We ran rVV10 on TiF (space group R3̄m, no. 166) and found that its lowest q = 0 optical phonon frequency ν_opt (minus sign if imaginary) is 135.7 cm⁻¹.
When FeCuP (space group P4/nmm) is calculated with PBEsol+DMFT, the max. long-lived d moment (PM state) is 0.210 μB, the largest instantaneous d-shell magnetic moment is 1.661 μB and the mass enhancement m*/m is 1.338.
We ran DFT-r2SCAN on Ta2Nb2CN (space group P3m1) and found that its a is 3.117 angstrom, its lattice constant c is 9.793 angstrom, its density is 11.57 g/cc and its mean NN distance is 2.179 angstrom.
When BaAu₂Zn₂ (space group I4/mmm, no. 139) is calculated with DFT-r2SCAN, the volume per atom is 22.9 A^3/atom.
We ran DFT (LDA) on Zr₂As (space group I4/mmm, no. 139) (+1% strain applied along the [001] axis) and found that its N(E) within ~0.2 eV of EF is 0.619 states/eV per atom.
We ran OFR2 on Mo₂Cr₃Fe (space group R3̄m, no. 166) (+3% strain applied along the [112̄0] axis) and found that its volume per atom is 12.5 A^3/atom.
When KRhTe2 (space group R-3m) is calculated with PET-OMat-S (machine-learned potential), the modulus of rigidity (Hill average) is 19.05 GPa, the modulus of elasticity (Hill average) is 49.37 GPa, the elastic stiffness coefficient c11 is 90.69 GPa, the elastic stiffness coefficient c12 is 33.65 GPa, the elastic stiffness coefficient c13 is 22.15 GPa and the elastic stiffness coefficient c33 is 47.68 GPa.
When Al₂AsSb (space group P3m1, no. 156) is calculated with TASK, the hole eff. mass (directional harmonic avg.) is 0.294 m0.
When MgTiNiCu (space group F4̄3m, no. 216) is calculated with DFT-HSE06, the N(E) within ~0.2 eV of EF is 0.672 states/eV per atom and the average Fermi velocity is 4.138 10⁵ m/s.
We ran MACE-MPA-0 (machine-learned potential) on Pt2Si (space group I4/mmm) (-1% uniaxial strain along [001]) (remark: without LO-TO splitting) and found that its highest optical phonon frequency at Γ is 307 cm⁻¹.
When RbMgCsF4 (space group I4mm) is calculated with DFT-PBEsol, the hole eff. mass (directional harmonic avg.) is 2.076 m0, the modulus of rigidity (Hill average) is 17.92 GPa, the modulus of elasticity (Hill average) is 46.21 GPa, the elastic stiffness coefficient c11 is 75.87 GPa and the elastic stiffness coefficient c12 is 29.79 GPa.
We ran r²SCAN+rVV10 on Pb₇S₂Se₃Te₂ (space group R3m, no. 160) and found that its volume per atom is 37.7 A^3/atom.
When Ni₄AlAs₃ (space group P6̄m2, no. 187) is calculated with PET-OMat-S (machine-learned potential), the volume per atom is 14.2 A^3/atom.
We ran rVV10 on Bi₂Te₃ (space group C2/m, no. 12) and found that its volume per atom is 35.8 A^3/atom. Experimentally, Bi2Te3 (R-3m) has a volume of 33.95 Å³/atom (diffraction).
We ran DFT-PBEsol on Sr2HFCl2 (space group P-4m2) and found that its lowest q = 0 optical phonon frequency ν_opt (minus sign if imaginary) is 103.8 cm⁻¹, its direction-averaged optical dielectric constant is 3.334, its static refractive index n(0) averaged over directions is 1.826 and its refractive index difference ne − no is 0.007.
We ran vdW-DF3-opt1 on CaAgTeI (space group R3̄m, no. 166) and found that its hole eff. mass (directional harmonic avg.) is 0.495 m0.
When In₁₀PN (space group P2/m, no. 10) is calculated with DFT-PBEsol, the density is 7.084 g/cc, the mean NN distance is 2.776 angstrom, the a is 6.272 angstrom, the lattice parameter b is 3.639 angstrom and the average In-site bond length (first coordination sphere) is 3.268 angstrom.
We ran HSEsol+SOC on Pb₃GeO (space group Imma, no. 74) and found that its volume per atom is 23.3 A^3/atom.
We ran TASK on Na₂SrSnCl₆ (space group R3, no. 146) and found that its calculated band gap is 5.23 eV.
When RbMgCl₃ (space group Pm3̄m, no. 221) is calculated with r²SCAN+D3(BJ)-ATM, the direction-averaged optical dielectric constant is 2.724, the static refractive index n(0) averaged over directions is 1.651 and the refractive index difference ne − no is 0.000.
We ran DFT-r2SCAN on Cu₂CdTiS₄ (space group I4̄2m, no. 121) ([100] axis strained by -1.5%, remaining dimensions unchanged) and found that its calculated min. direct gap is 0.991 eV.
We ran DFT-r2SCAN on TiVCo₂Sb₂ (space group P4̄m2, no. 115) (remark: without LO-TO splitting) and found that its highest optical phonon frequency at Γ is 272 cm⁻¹.
When SnHf₃CGe₃ (space group P3m1, no. 156) (constrained to the SnPb₃CGe₃ lattice) is calculated with DFT-HSE06, the calculated band gap is 0.00 eV.
We ran DFT-PBEsol on Ag₄Sn (space group I4/m, no. 87) and found that its volume per atom is 17.8 A^3/atom.